First-principles data

Task: estimate the DFT-PBE result for NbTa2N3 (P-62m, hexagonal).
Answer: average volume per atom 12 Å3/atom

Task: estimate the DFT-r2SCAN result for HfZr2Ti3N6 (Cm) (+3% biaxial strain in the (001) plane).
Answer: average volume per atom 11 Å3/atom

Task: estimate the DFT-PBE result for MnLiPO4 (Pnma, orthorhombic) (remark: not the ground state).
Answer: average volume per atom 11 Å3/atom
Experiment gives MnLiPO4 (Pnma) a volume of 10.81 Å³/atom (diffraction).

Q: What does DFT-PBEsol give for simple cubic Sb?
A: The average volume per atom is 29 Å3/atom.
When it is measured, the volume is 31.55 Å³/atom (diffraction).